At the DFT-LDA level, silicon carbide (SiC) (space group C2/m) (remark: doubtful: it includes the strain energy of another functional's geometry) shows a heat of formation of 0.22 eV/atom. In the lab, SiC (β, cubic, F-43m) shows a formation enthalpy of -65.3 kJ/mol (298 K).
At the GGA-PBEsol level, the (10-11) surface of R8 Si (space group R-3) (10.4 Å film, hydrogen-capped) shows an ionization potential of 4.31 eV.
According to optB86b-vdW, Bi1 Rb3 (space group P6_3/mmc) has a theoretical VBM–CBM gap of 0.00 eV.
According to SevenNet-0 (machine-learned potential), the (010) facet of ordered Cd0.25Zn0.75O (space group Cm) (film 6.6 angstroms in thickness) has an E_surf of 0.71 J m-2.
At the MACE-MPA-0 (machine-learned potential) level, SrPbTiSnO6 (space group F-43m) (remark: doubtful: the cell and its end members may not have kept one structure) shows an enthalpy of mixing ΔH_mix from the Fm-3m end members Pb2TiSnO6 and Sr2TiSnO6 of -6.754 meV per atom.
At the MACE-MPA-0 (machine-learned potential) level, the (110) facet of ordered Hf0.5Ti0.5N (space group P4/mmm) (film 4.4 angstroms in thickness) shows an E_surf of 1.37 J m-2.
According to revPBE+D3(BJ), the (11-20) facet of ordered In0.5Al0.5P (space group R3m) (film 9.9 angstroms in thickness) has an EA of 4.17 eV.
According to GGA-PBE, a tellurium-on-antimony substitution (Te_Sb) in Al1 In1 N1 Sb1 (space group R3m) (1 out of 7) has a DOS within ~0.4 eV of EF of 0.234 states/eV per atom.
At the r²SCAN level, the (110) facet of Hf1 Os1 (space group Pm-3m) (film 11.4 angstroms in thickness) shows a vacuum work function of 4.61 eV.
According to GGA-PBE, the (10-10) facet of As1 B6 N3 P2 (space group P31m) (film 8.7 angstroms in thickness) (remark: doubtful: it includes the strain energy of another functional's geometry) has an E_surf of -0.39 J m-2.
According to GGA-PBEsol, the (11-20) surface of Ca2SbCl (space group P3m1) (9.2 Å film) has an ionization potential of 4.09 eV.
According to GGA-PBEsol, neutral antisite tungsten on the silicon sublattice (W_Si) (site 1 of 2) in C2 Si1 W1 (space group P3m1) (32-atom supercell, referenced to the pure elements) has a formation energy of 2.37 eV.
According to r2SCAN+D3(BJ), Ag1 Cl2 Cs2 F4 In1 (space group I4/mmm) (remark: doubtful: it includes the strain energy of another functional's geometry) has a heat of formation of -2.30 eV/atom.
At the PBE+D3(BJ) level, a two-dimensional (2D) nanosheet of Au1 Ga1 S2 (space group R3m) (1-layer-thick film) shows a heat of formation of -0.21 eV/atom.
At the HSE level, the (11-20) surface of Al2NP (space group P3m1) (6.9 Å film) shows a theoretical VBM–CBM gap of 2.42 eV.
According to GGA-PBE, the (101) facet of As2 Ba1 Cr2 (space group I4/mmm) (film 11.8 angstroms in thickness) (remark: not the ground state) has an E_surf of 0.86 J m-2.
At the PET-OMat-S (machine-learned potential) level, the (11-20) facet of CuPt-type In0.5Ga0.5P (film 4.0 angstroms in thickness) shows an E_surf of 0.48 J m-2.
According to PBE+D3(BJ), a sheet of AlOCl (space group Pmmn) (2 layers) has an avg. NN distance rNN of 2.014 Å, a z_max − z_min of the atomic positions of 12.86 Å and an avg. interlayer spacing of 7.833 Å.
According to r²SCAN, a neutral manganese monovacancy (V_Mn) in manganese diselenide (MnSe2) (space group Pa-3) (supercell of 24 atoms, under manganese-rich conditions) (remark: doubtful: it includes the strain energy of another functional's geometry) has a formation energy of 0.72 eV.
At the GGA-PBE level, the (11-20) facet of ordered InP0.5As0.5 (space group P3m1) (film 4.3 angstroms in thickness) shows an E_surf of 0.37 J m-2.
At the PET-MAD-S 1.6 (machine-learned potential) level, A15 Nb3In shows a volume of 18.8 Å³ per atom. Measurements on it find a volume of 18.64 Å³/atom (diffraction).
According to GGA-PBE, Cd2 S3 Se2 Zn3 (space group Cm) has a density of 4.729 g/cm^3, an avg. NN distance rNN of 2.421 Å, a unit-cell parameter a of 13.47 Å, a length of lattice vector b of 4.056 Å, a lattice constant c of 9.925 Å and a β (conventional cell) of 119.0 °.
According to GGA-PBEsol, a neutral strontium monovacancy (V_Sr) in strontium disilicide (SrSi2) (space group R-3m) (simulation box of 36 atoms) has an average nearest-neighbor outward relaxation at the defect site of 0.008 Å and a largest displacement magnitude among host-lattice atoms of 0.145 Å.
At the GGA-PBE level, the (111) surface of NiSi2 (space group Fm-3m) (9.3 Å film) shows a DOS within ~0.2 eV of EF of 0.347 states/eV per atom.